DFT results

Q: What does DFT (r2SCAN) give for intermetallic MoPd3 in Pmmn?
A: The density of states N(E) averaged over approximately E_F ± 0.2 eV is 0.682 states/eV per atom, the G_Hill is 82.03 GPa, the E_Hill is 219.8 GPa, the ν (Hill average) is 0.340, the longitudinal wave velocity of the polycrystalline aggregate is 5.392 km s⁻¹ and the polycrystalline shear wave velocity is 2.655 km s⁻¹.

Task: estimate the optB88-vdW result for thallium cadmium zinc fluoride (Tl2CdZnF6) in P4/mmm ((001) plane strained biaxially by -1.2%).
Answer: V/N 15.7 Å^3/atom

Q: What does hybrid DFT (HSE06) give for GaAl3As2Sb2 in P3m1?
A: The calculated bandgap is 0.42 eV.

Task: estimate the PET-OMat-S (machine-learned potential) result for lithium copper sulfide (LiCuS) in F-43m.
Answer: longitudinal wave velocity of the polycrystalline aggregate 5.603 km s⁻¹, polycrystalline shear wave velocity 3.084 km s⁻¹ and Debye characteristic temperature from elastic data 422.1 K

Task: estimate the DFT (r2SCAN) result for magnesium oxide (MgO) (shear strain of +4.5% between the [001] and [110] directions).
Answer: ε_s 9.8
Experimentally, unstrained MgO (Fm-3m) has a static permittivity of 9.65 (298 K, dielectric measurement).

Q: What does hybrid DFT (HSE06) give for intermetallic BaLa2Pt3Sn3 in R32?
A: The calculated bandgap is 0.00 eV.

Task: estimate the TM result for calcium platinum antimonide (Ca2Pt3Sb) in R-3m.
Answer: density of states N(E) averaged over approximately E_F ± 0.2 eV 0.428 states/eV per atom

Q: What does HSE03 give for intermetallic MnFe2Pb3 in Cmmm?
A: The net magnetization is 1.59 Bohr magnetons per atom.

Q: What does DFT (r2SCAN) give for gold nickel tin antimonide (Au2Ni2SnSb) in I4mm?
A: The formation energy per atom is -0.05 eV/atom.

Q: What does SevenNet-l3i5 (machine-learned potential) give for intermetallic W3Fe in Fm-3m (remark: not the ground state)?
A: The compression modulus is 254 GPa.

Task: estimate the DFT (LDA) result for zirconium niobium gallium carbide (ZrNbGaC) in P6_3mc.
Answer: formation energy per atom -0.74 eV/atom

Q: What does hybrid DFT (HSE06) give for intermetallic Ti2Co3NiAl6 in I4mm (at 1.5 gigapascals)?
A: The calculated bandgap is 0.00 eV.

Q: What does DD-r²SCANH give for Mg2Si2P3Bi in C2?
A: The calculated bandgap is 1.58 eV.

Task: estimate the BLYP result for InGa2Ge in R-3m.
Answer: density of states N(E) averaged over approximately E_F ± 0.2 eV 0.428 states/eV per atom and avg. Fermi velocity v_F 10.76 10⁵ m/s

Q: What does r²SCAN+D3(BJ) give for barium strontium ruthenium oxide (Ba2SrRuO6) in I4/m ((001) plane strained biaxially by -1.5%) (remark: not the ground state)?
A: The net magnetization is 0.20 Bohr magnetons per atom.

Task: estimate the r²SCAN+D3(BJ) result for MgAg2SiS4 in I-42m (at 1 gigapascals).
Answer: ε_s 7.5

Task: estimate the DFT-PBEsol result for intermetallic Ir2PtCuAl4 in C222 (remark: without LO-TO splitting).
Answer: highest-frequency Γ mode without LO–TO splitting 478 cm⁻¹

Task: estimate the DFT (r2SCAN) result for intermetallic W3Mo in Pm-3n.
Answer: V/N 16.1 Å^3/atom

Task: estimate the DFT (LDA) result for Sr2Li2CoO2S2 in I4/mmm ([001] axis strained by +1.5%, remaining dimensions unchanged).
Answer: net magnetization 0.20 Bohr magnetons per atom

Q: What does MACE-MPA-0 (machine-learned potential) give for barium scandium tantalum oxide (Ba2ScTaO6) in C2/m?
A: The formation energy per atom is -3.34 eV/atom.

Task: estimate the hybrid DFT (HSE06) result for Li2GeMoN4 in I-4.
Answer: calculated minimum direct band gap 2.924 eV

Task: estimate the rSCAN result for CsVSSe2 in P-1.
Answer: maximum site-projected spin moment 1.117 Bohr magnetons

Task: estimate the DFT-PBEsol result for Ca3S2Te in P-3m1 ((0001) plane strained biaxially by -1.5%).
Answer: E_strain 3.564 meV per atom and average of the two in-plane principal stresses (tension taken as positive) -1.540 GPa

Task: estimate the HLE16 result for PbMgCd2Zn2Se6 in Cm.
Answer: average electron effective mass 0.48 m₀

Task: estimate the LDA+SOC result for La2AgAuIn2Ga4 in C2 (+1.6% biaxial strain in the (001) plane).
Answer: calculated bandgap 0.00 eV

Q: What does r²SCAN+SOC give for intermetallic ScCdNi4 in F-43m?
A: The density of states N(E) averaged over approximately E_F ± 0.2 eV is 0.631 states/eV per atom.

Q: What does DFT (r2SCAN) give for In4NSbPAs in Cm (+1.5% [010] uniaxial strain)?
A: The E_strain is 1.437 meV per atom and the longitudinal stress in uniaxial tension (+) or compression (−) is 1.201 GPa.

Q: What does DFT (LDA) give for titanium gallium nitride (Ti2GaN) in P6_3/mmc?
A: The density of states N(E) averaged over approximately E_F ± 0.2 eV is 0.400 states/eV per atom.

Q: What does DFT-PBEsol give for L12 NbRh3 ((110) plane strained biaxially by +1.5%)?
A: The density of states N(E) averaged over approximately E_F ± 0.2 eV is 0.575 states/eV per atom, the avg. Fermi velocity v_F is 5.146 10⁵ m/s, the E_strain is 11.36 meV per atom and the average of the two in-plane principal stresses (tension taken as positive) is 8.329 GPa.

Q: What does DFT (r2SCAN) give for niobium titanium silicide (NbTiSi2) in Amm2?
A: The formation energy per atom is -0.72 eV/atom.

Q: What does DFT-PBEsol give for strontium calcium selenide (SrCa2Se3) in P-3m1?
A: The lowest optical-branch frequency at the BZ center (negative for an imaginary mode) is 86.29 cm⁻¹, the direction-averaged optical dielectric constant is 5.712, the linear CTE α_avg (300 K) is 14.49 ppm/K, the linear thermal expansivity normal to the c-axis at 300 K is 14.54 ppm/K, the c-axis coefficient of thermal expansion (CTE) at 300 K is 14.37 ppm/K and the heat-capacity-weighted average of the mode Grüneisen parameters at 300 K is 1.453.

Task: estimate the HSE03 result for gallium aluminum arsenide (Ga2AlAs3) in I-4m2 (at 0.5 gigapascals).
Answer: calculated bandgap 1.65 eV